Computed values

MgTiGa2 [P4/mmm]
functional: DFT (PBEsol)
cell volume per atom: 16 Å³ per atom

MAX-phase Nb2GaC, +2.4% biaxial strain in the (10-10) plane, other dimensions held
functional: r2SCAN meta-GGA
remark: without LO-TO splitting
highest optical phonon frequency at Γ: 618 cm^-1

cubic Ba4Zr3PbO12 [Im-3m], +1.6% uniaxial strain along [111]
functional: DFT (PBEsol)
remark: without LO-TO splitting
highest optical phonon frequency at Γ: 750 cm^-1

cinnabar (HgS), +2.25% shear strain between [0001] and [1-100]
functional: r²SCAN+D3(BJ)
lowest zone-centre optic mode frequency (negative when imaginary): 36.39 cm^-1

hexagonal ZrS2 [P63mc], -3% biaxial strain in the (0001) plane
functional: rev-vdW-DF2
lowest zone-centre optic mode frequency (negative when imaginary): 23.02 cm^-1

orthorhombic Zr2Ti3VO2 [Imm2], -1.2% uniaxial strain along [010]
functional: DFT (PBEsol)
lowest zone-centre optic mode frequency (negative when imaginary): 142.5 cm^-1

monoclinic BaTeO3 [P21/m]
functional: LAK
theoretical electronic band gap: 3.3 eV
experimental value: band gap 3.7 eV (powder, diffuse reflectance)

tetragonal CaFeRuGe2 [I-4m2]
functional: HISS
theoretical electronic band gap: 0.0 eV

monoclinic LaGaSe2 [P21], +3% biaxial strain in the (001) plane
functional: HSE06 hybrid DFT
theoretical min. direct gap: 1.370 eV
total energy per atom referenced to zero strain: 16.19 meV per atom
mean in-plane normal stress in the tension-positive convention: 3.282 GPa

orthorhombic NaYLuF7 [Amm2]
functional: AK13
one-third of the trace of the high-frequency dielectric tensor: 1.918
long-wavelength index of refraction (isotropic average): 1.385

CaFeO2 [C2/m]
functional: r2SCAN meta-GGA
cell volume per atom: 12 Å³ per atom
experimental value: CaFeO2 (P4/mmm): volume 12.69 Å³/atom (diffraction)

tetragonal AlLaZnIn2 [I-4m2]
functional: HSE06 hybrid DFT
electronic DOS in a window of about ±0.2 eV centered on the Fermi energy: 0.242 states/eV per atom

monoclinic Bi2Se2IBr [Pm]
functional: HSE06+D3(BJ)
cell volume per atom: 32 Å³ per atom

trigonal Cd5HgTe6 [P31m]
functional: DFT-LDA
remark: doubtful: the gap is so narrow that the bands may be inverted
CBM effective mass: 0.02 mₑ

tetragonal LaPtSn3 [I4mm]
functional: HSE06 hybrid DFT
ΔEf: -0.7 eV per atom

rhombohedral KAuICl [R3m]
functional: GW (G0W0@HSE06)
theoretical electronic band gap: 6.1 eV

rhombohedral CsClI6 [R-3m]
functional: PET-MAD-S 1.6 (machine-learned potential)
bulk modulus K: 9 GPa

tetragonal BeCd2HgTe4 [I-42m]
functional: DFT-LDA
CBM effective mass: 0.08 mₑ

kesterite Ag2ZnSiS4, +1.6% uniaxial strain along [110]
functional: PET-OMat-S (machine-learned potential)
total energy per atom referenced to zero strain: 1.000 meV per atom
applied uniaxial stress (σ > 0 for tension): 0.955 GPa

K6O2S [P-31m], at 1.5 GPa
functional: SG4
cell volume per atom: 28 Å³ per atom

tetragonal TiSnO4 [I-4m2]
functional: rigid-ion Morse (force field)
cell volume per atom: 12 Å³ per atom

tetragonal Be4CdTe5 [I-4m2]
functional: DFT-LDA
ΔEf: -0.3 eV per atom

trigonal MgScTi [P3m1]
functional: revTPSS
electronic DOS in a window of about ±0.2 eV centered on the Fermi energy: 1.062 states/eV per atom
average band velocity magnitude at EF: 1.570 10⁵ m/s

rhombohedral Sc2Pd3In2 [R-3m]
functional: HSE12s
theoretical electronic band gap: 0.0 eV